ZrTa2C (space group No. 12); DFT-PBEsol; cell parameter a: 4.780 Å; length of lattice vector b: 8.698 Å; unit-cell edge length c: 3.059 Å; density: 12.15 g/cm³; average nearest-neighbour interatomic distance: 2.197 Å; mean nearest-neighbour (NN) distance of carbon for a coordination number of 6: 2.218 Å
wurtzite-derived Mg2PN3; DFT-r2SCAN; cell parameter a: 9.723 Å; length of lattice vector b: 5.653 Å; unit-cell edge length c: 4.707 Å; density: 3.122 g/cm³; average nearest-neighbour interatomic distance: 1.780 Å; minimum first-shell coordination distance d_min of Mg: 2.072 Å [measured: a = 9.759, b = 5.635, c = 4.743 Å (diffraction, on the paper's own axes)]
CaPb2SnTe4 (space group No. 10), uniaxial strain ε = +2.4% along [001]; DFT-HSE06; cell parameter a: 7.833 Å; length of lattice vector b: 4.537 Å; unit-cell edge length c: 8.103 Å; density: 6.629 g/cm³; average nearest-neighbour interatomic distance: 3.213 Å; minimum first-shell coordination distance d_min of Pb: 3.264 Å
ZrTiAs2 (space group P-6m2); DFT-r2SCAN; cell parameter a: 3.741 Å; unit-cell edge length c: 12.45 Å; density: 6.356 g/cm³; average nearest-neighbour interatomic distance: 2.619 Å
Sr2YLuAg2Se6 (space group No. 8); DFT-PBEsol; cell parameter a: 17.85 Å; length of lattice vector b: 4.056 Å; unit-cell edge length c: 8.442 Å; density: 6.287 g/cm³; average nearest-neighbour interatomic distance: 2.766 Å; conventional unit cell angle β: 102.6 degrees
Na3In2GaO6 (space group No. 162), uniaxial strain ε = +1% along [0001]; DFT-r2SCAN; cell parameter a: 5.404 Å; unit-cell edge length c: 5.713 Å; density: 5.337 g/cm³; average nearest-neighbour interatomic distance: 2.181 Å; minimum first-shell coordination distance d_min of In: 2.190 Å; d_max from In to its first coordination shell: 2.190 Å
SrIrGe3 (space group No. 42); DFT-r2SCAN; cell parameter a: 6.324 Å; length of lattice vector b: 6.338 Å; unit-cell edge length c: 10.10 Å; density: 8.164 g/cm³; average nearest-neighbour interatomic distance: 2.608 Å; mean nearest-neighbour (NN) distance of strontium for a coordination number of 17: 3.396 Å
Co2NiSi3P6 (space group No. 5), (010) in-plane biaxial strain of +1.2%; DFT-r2SCAN; cell parameter a: 11.94 Å; length of lattice vector b: 4.894 Å; unit-cell edge length c: 7.394 Å; density: 3.704 g/cm³; average nearest-neighbour interatomic distance: 2.188 Å; minimum first-shell coordination distance d_min of Ni: 2.193 Å
wurtzite indium arsenide, (0001) in-plane biaxial strain of -4.5%; DFT-r2SCAN; cell parameter a: 4.117 Å; unit-cell edge length c: 7.264 Å; density: 5.909 g/cm³; average nearest-neighbour interatomic distance: 2.580 Å; minimum first-shell coordination distance d_min of In: 2.580 Å; d_max from In to its first coordination shell: 2.629 Å [measured: unstrained InAs (F-43m): density 5.66 g/cm³ (300 K); unstrained InAs (wurtzite, P63mc): a = 4.274 Å]
MnCoNi3 (space group No. 8); DFT-r2SCAN; cell parameter a: 4.397 Å; length of lattice vector b: 2.541 Å; unit-cell edge length c: 10.19 Å; density: 8.549 g/cm³; average nearest-neighbour interatomic distance: 2.481 Å; mean nearest-neighbour (NN) distance of manganese for a coordination number of 12: 2.526 Å
MgMnCo2 (space group No. 123), (001) in-plane biaxial strain of -0.75%; DFT-r2SCAN; cell parameter a: 2.841 Å; unit-cell edge length c: 6.142 Å; density: 6.600 g/cm³; average nearest-neighbour interatomic distance: 2.469 Å; minimum first-shell coordination distance d_min of Co: 2.404 Å; d_max from Co to its first coordination shell: 2.841 Å
W2Al (space group I4/mcm); DFT-r2SCAN; cell parameter a: 6.065 Å; unit-cell edge length c: 4.981 Å; density: 14.31 g/cm³; average nearest-neighbour interatomic distance: 2.569 Å; mean nearest-neighbour (NN) distance of aluminum for a coordination number of 10: 2.585 Å